{"formula": "monoclinic Pd2GaSi", "sg": "#4", "xc": "DFT (r2SCAN)", "V/N [Å³ per atom]": 14}
{"formula": "rhombohedral PdTc(SO4)3", "sg": "#148", "xc": "DFT (r2SCAN)", "V/N [Å³ per atom]": 13}
{"formula": "monoclinic KTlO", "sg": "#12", "xc": "DFT-PBE", "V/N [Å³ per atom]": 25, "experimental value": "volume = 23.41 Å³/atom (diffraction)"}
{"formula": "Sr2AlRuO6", "sg": "Fm-3m", "xc": "r2SCAN+rVV10", "V/N [Å³ per atom]": 11}
{"formula": "triclinic LuWO4Cl", "sg": "#2", "xc": "DFT (r2SCAN)", "V/N [Å³ per atom]": 17}
{"formula": "orthorhombic ScVNi2Si2", "sg": "#31", "xc": "DFT-PBE", "V/N [Å³ per atom]": 13}
{"formula": "tetragonal TiNi3P", "sg": "#129", "xc": "r2SCAN+rVV10", "V/N [Å³ per atom]": 12}
{"formula": "hexagonal Ta4GaC3", "sg": "#194", "case": "spin polarisation off", "xc": "DFT (r2SCAN)", "V/N [Å³ per atom]": 13}
{"formula": "SrTa2O6", "sg": "C2/m", "xc": "DFT-PBE", "V/N [Å³ per atom]": 15, "experimental value": "SrTa2O6 (Pnma): volume = 13.12 Å³/atom (diffraction)"}
{"formula": "monoclinic P2O2F4", "sg": "#4", "xc": "r2SCAN+D4", "V/N [Å³ per atom]": 15}
{"formula": "tetragonal Cs4Cu3O4", "sg": "#139", "xc": "r2SCAN+rVV10", "V/N [Å³ per atom]": 24}
{"formula": "tetragonal CuMn2F6", "sg": "#136", "xc": "r2SCAN+U", "V/N [Å³ per atom]": 13}